First-principles data

Q: What does GGA-PBEsol give for HgSO4 [Pmn2_1, No. 31] (on the lattice of CdSO4)?
A: The bulk modulus is 85 GPa.

Task: estimate the GGA-PBEsol result for ordered Ga<sub>0.75</sub>Al<sub>0.25</sub>As [Pm, monoclinic] (+2% (001) biaxial strain, out-of-plane dimension fixed).
Answer: electron effective mass 0.03 m_e

Q: What does GGA-PBEsol give for SrPbHf2O6 [P4/mmm]?
A: The shear modulus (Hill average) is 95.36 GPa, the Young's modulus (Hill average) is 241.8 GPa, the elastic constant C11 is 353.3 GPa, the elastic constant C12 is 83.50 GPa and the elastic constant C13 is 82.94 GPa.

Task: estimate the GGA-PBE result for La<sub>2</sub>Au<sub>2</sub>SnAs [P-6m2, hexagonal].
Answer: density of states within about 0.2 eV of the Fermi level 0.787 states/eV per atom

Q: What does DFT-LDA give for α-bismuth ferrite (+2% axial strain in the [0001] direction) (remark: not the ground state)?
A: The theoretical band gap is 0.0 eV.

Task: estimate the GGA-PBE result for Pb4S2SeTe [R3m] (-2% biaxial strain in the (0001) plane).
Answer: volume 29 Å³/atom

Task: estimate the DFT-LDA result for ThSi2 [P6/mmm].
Answer: formation energy -0.7 eV/atom
When it is measured, the formation enthalpy is -174.1 kJ/mol (hexagonal, 298 K).

Task: estimate the DFT-LDA result for PtPdSi<sub>2</sub> [Pmc2<sub>1</sub>, orthorhombic] (remark: doubtful: it includes the strain energy of another functional's geometry).
Answer: energy relative to the P21/m order 11.21 meV/atom

Task: estimate the HSE result for NaPS3 [C2/m].
Answer: theoretical smallest direct gap 3.235 eV

Q: What does PET-MAD-S 1.6 (machine-learned potential) give for GaB4P5 [Cm]?
A: The volume is 13 Å³/atom.

Q: What does GGA-PBE give for KScSn<sub>2</sub>O<sub>6</sub> [Amm2, orthorhombic]?
A: The volume is 14 Å³/atom.

Task: estimate the GFN1-xTB (tight binding) result for wurtzite GaN [P63mc] (+2% biaxial strain in the (0001) plane, other dimensions held).
Answer: lowest optical phonon at the zone centre (negative if imaginary) 96.68 cm⁻¹

Q: What does GGA-PBEsol give for MoGe<sub>2</sub>C<sub>3</sub> [P6<sub>3</sub>mc, hexagonal]?
A: The density is 6.304 g/cm³, the mean distance to the nearest neighbour is 1.980 Å, the lattice constant a is 3.189 Å, the lattice constant c is 16.59 Å and the mean distance from the Ge site to its 4 nearest neighbours is 1.972 Å.

Q: What does PET-OMat-S (machine-learned potential) give for IrPtGe<sub>2</sub> [Pmn2<sub>1</sub>, orthorhombic] ((001) plane strained biaxially by -1.6%)?
A: The volume is 16 Å³/atom.

Q: What does PW91 give for Sc<sub>3</sub>C<sub>2</sub>I [P-3m1, trigonal] (using the Y<sub>3</sub>C<sub>2</sub>I cell parameters)?
A: The electron effective mass is 0.76 m_e.

Q: What does rVV10 give for ordered W<sub>0.5</sub>Mo<sub>0.5</sub>Te<sub>2</sub> [P-6m2, hexagonal]?
A: The shear modulus (Hill average) is 27.04 GPa, the Young's modulus (Hill average) is 66.28 GPa, the elastic constant C11 is 116.0 GPa, the elastic constant C12 is 28.56 GPa and the elastic constant C13 is 14.14 GPa.

Q: What does GGA-PBE give for PbCuO<sub>2</sub> [P4/mmm, tetragonal]?
A: The elastic Debye temperature is 320.2 K.

Task: estimate the PET-OMat-S (machine-learned potential) result for ordered Sn<sub>0.25</sub>Ge<sub>0.75</sub>S<sub>0.25</sub>Se<sub>0.75</sub> [Pmm2, orthorhombic] (-1.5% axial strain in the [001] direction).
Answer: volume 24 Å³/atom

Task: estimate the GGA-PBEsol result for ordered Ge<sub>0.5</sub>Sn<sub>0.5</sub>HfO<sub>3</sub> [P4/mmm, tetragonal] (under 2 GPa).
Answer: volume 14 Å³/atom

Task: estimate the DFT-LDA result for Si<sub>2</sub>CGe [P3m1, trigonal] (under 8 GPa).
Answer: volume 13 Å³/atom

Task: estimate the GGA-PBE result for AgInBr2 [P-3m1] (+1.5% biaxial strain in the (0001) plane).
Answer: lattice constant a 4.386 Å, lattice constant c 7.375 Å, density 5.168 g/cm³, mean distance to the nearest neighbour 3.049 Å, shortest distance from Br to its first shell of neighbours 2.955 Å and longest distance from Br to its first shell of neighbours 2.955 Å

Task: estimate the GGA-PBE result for ordered Sc<sub>0.75</sub>In<sub>0.25</sub>N [C2/m, monoclinic] ((001) plane strained biaxially by +0.75%).
Answer: volume 12 Å³/atom

Task: estimate the revPBE result for LaYCu2Sb4 [P4mm] (remark: doubtful: it includes the strain energy of another functional's geometry).
Answer: formation energy -0.6 eV/atom

Q: What does DFT-LDA give for Sn2Ge3 [Cm] (+2.25% biaxial strain in the (001) plane)?
A: The density of states within about 0.2 eV of the Fermi level is 0.079 states/eV per atom.

Q: What does GGA-PBE give for ordered PbZr<sub>0.5</sub>Ti<sub>0.5</sub>O<sub>3</sub> [P4/mmm, tetragonal] (remark: doubtful)?
A: The electron effective mass is 0.80 m_e.

Q: What does GGA-PBEsol give for ordered Ta<sub>0.5</sub>Nb<sub>0.5</sub>P [Imm2, orthorhombic]?
A: The density of states within about 0.2 eV of the Fermi level is 0.183 states/eV per atom and the mean Fermi velocity is 3.609 10⁵ m/s.

Task: estimate the r²SCAN result for alpha-quartz silica (remark: doubtful: it includes the strain energy of another functional's geometry).
Answer: formation energy -3.1 eV/atom
Experiment gives it a formation enthalpy of -910.6 kJ/mol (298.15 K, CODATA key value).

Task: estimate the GGA-PBEsol result for ordered SrHf<sub>0.5</sub>Ti<sub>0.5</sub>O<sub>3</sub> [P4/mmm, tetragonal] (+2% axial strain in the [100] direction).
Answer: hole mass (harmonic mean over directions) 1.241 m_e, energy relative to the unstrained cell 3.930 meV/atom and uniaxial stress, positive in tension 5.121 GPa

Task: estimate the GGA-PBEsol result for CuMnSb [I-4m2, tetragonal] (+2.25% (110) biaxial strain, out-of-plane dimension fixed).
Answer: mean distance to the nearest neighbour 2.627 Å, shortest distance from Cu to its first shell of neighbours 2.627 Å and longest distance from Cu to its first shell of neighbours 2.627 Å

Q: What does WC give for AgO<sub>2</sub> [Fd-3m, cubic]?
A: The theoretical band gap is 0.0 eV.

Task: estimate the PBE+U result for Ca<sub>2</sub>CdCrO<sub>5</sub> [Cc, monoclinic].
Answer: volume 15 Å³/atom

Task: estimate the DFT-LDA result for Ba<sub>3</sub>HfSn<sub>2</sub>O<sub>9</sub> [P4/mmm, tetragonal] (-1% axial strain in the [110] direction).
Answer: theoretical band gap 1.3 eV